HSE06 gives MgTl$_2$SiSe$_4$ in I$\bar{4}$2m (biaxially strained by -1% in the (001) plane) an a-axis length of 8.068 Å, a cell parameter along the c axis of 6.588 Å, a density of 6.017 g/cm3, a mean NN distance of 2.582 Å, a distance from selenium to the closest atom in its first coordination shell of 2.292 Å and a maximum first-shell bond length around selenium of 2.292 Å. Experiment gives Mn3Sn (P63/mmc) a = 5.665, c = 4.533 Å (Ni3Sn (D0_19) type, Mn-saturated at 490-640 C, X-ray diffraction). r2SCAN predicts that hexagonal Mn$_3$Sn in P6$_3$/mmc has an a-axis length of 5.757 Å, a cell parameter along the c axis of 4.599 Å, a density of 7.134 g/cm3 and a mean NN distance of 2.827 Å. r2SCAN gives BaBi$_2$ZrO$_6$ in R$\bar{3}$ (under 1.5 GPa) an a-axis length of 6.388 Å, a cell parameter along the c axis of 14.57 Å, a density of 7.181 g/cm3, a mean NN distance of 2.197 Å, a distance from oxygen to the closest atom in its first coordination shell of 2.112 Å and a maximum first-shell bond length around oxygen of 2.112 Å. r2SCAN gives BeZn3S4 in P-43m an a-axis length of 5.259 Å, a density of 3.806 g/cm3, a mean NN distance of 2.213 Å, a distance from sulfur to the closest atom in its first coordination shell of 2.146 Å and a maximum first-shell bond length around sulfur of 2.324 Å. r2SCAN gives Ti$_3$HfCN$_3$ in I4mm an a-axis length of 4.339 Å, a cell parameter along the c axis of 8.716 Å, a density of 7.611 g/cm3 and a mean NN distance of 2.148 Å. r2SCAN gives K$_2$LiScI$_2$Br$_4$ in I4/m an a-axis length of 7.352 Å, a cell parameter along the c axis of 11.90 Å, a density of 3.632 g/cm3, a mean NN distance of 2.886 Å, a distance from lithium to the closest atom in its first coordination shell of 2.736 Å and a maximum first-shell bond length around lithium of 3.025 Å. r2SCAN predicts that Nb$_5$Hf in C2/m (-0.5% [100] uniaxial strain) has an a-axis length of 10.33 Å, a b of 3.353 Å, a cell parameter along the c axis of 6.727 Å, a density of 9.540 g/cm3, a mean NN distance of 2.811 Å and a distance from hafnium to the closest atom in its first coordination shell of 2.950 Å. PBEsol gives VAu$_5$ in Amm2 an a-axis length of 4.751 Å, a b of 8.497 Å, a cell parameter along the c axis of 4.900 Å, a density of 17.39 g/cm3, a mean NN distance of 2.792 Å and a mean V–neighbor distance (12 nearest neighbors) of 2.845 Å. r2SCAN gives ordered Cd$_{0.25}$Zn$_{0.75}$S$_{0.75}$Se$_{0.25}$ in P3m1 an a-axis length of 3.934 Å, a cell parameter along the c axis of 12.98 Å, a density of 4.618 g/cm3 and a mean NN distance of 2.376 Å. r2SCAN gives LaCu$_2$P$_2$ in I4/mmm an a-axis length of 3.899 Å, a cell parameter along the c axis of 11.23 Å, a density of 6.382 g/cm3 and a mean NN distance of 2.507 Å. r2SCAN predicts that Ru3ZnGe2 in P4/mmm has an a-axis length of 2.999 Å, a cell parameter along the c axis of 9.021 Å, a density of 10.52 g/cm3, a mean NN distance of 2.559 Å and a mean Ge–neighbor distance (8 nearest neighbors) of 2.575 Å. When Rb2Te5 (C2/m) is measured, a = 12.144, b = 9.124, c = 5.75 Å (experimental cell quoted from ICSD 30734, on the paper's own axes). r2SCAN predicts that Rb2Te5 in C2/m has an a-axis length of 11.72 Å, a b of 9.279 Å, a cell parameter along the c axis of 5.825 Å, a density of 4.754 g/cm3, a mean NN distance of 3.096 Å and a conventional unit cell angle β of 116.8 °. r2SCAN gives Cs2KRbAu4Se4 in Imm2 (+2% uniaxial strain along [100]) an a-axis length of 7.134 Å, a b of 13.75 Å, a cell parameter along the c axis of 8.602 Å, a density of 5.882 g/cm3, a mean NN distance of 2.803 Å and a distance from selenium to the closest atom in its first coordination shell of 2.432 Å. r2SCAN gives B$_3$As$_2$Sb in Imm2 an a-axis length of 3.494 Å, a b of 10.48 Å, a cell parameter along the c axis of 4.949 Å, a density of 5.571 g/cm3, a mean NN distance of 2.099 Å and a distance from boron to the closest atom in its first coordination shell of 2.072 Å. r2SCAN predicts that ordered LaYP$_{0.5}$Sb$_{0.5}$Bi in P2/m (biaxially strained by -2.4% in the (100) plane) has an a-axis length of 7.892 Å, a b of 4.331 Å, a cell parameter along the c axis of 7.596 Å, a density of 6.939 g/cm3, a mean NN distance of 3.079 Å and a distance from lanthanum to the closest atom in its first coordination shell of 3.005 Å. r2SCAN predicts that ordered In$_{0.6}$Ga$_{0.2}$Al$_{0.2}$P in R3m has an a-axis length of 4.049 Å, a cell parameter along the c axis of 49.81 Å, a density of 4.199 g/cm3 and a mean NN distance of 2.449 Å.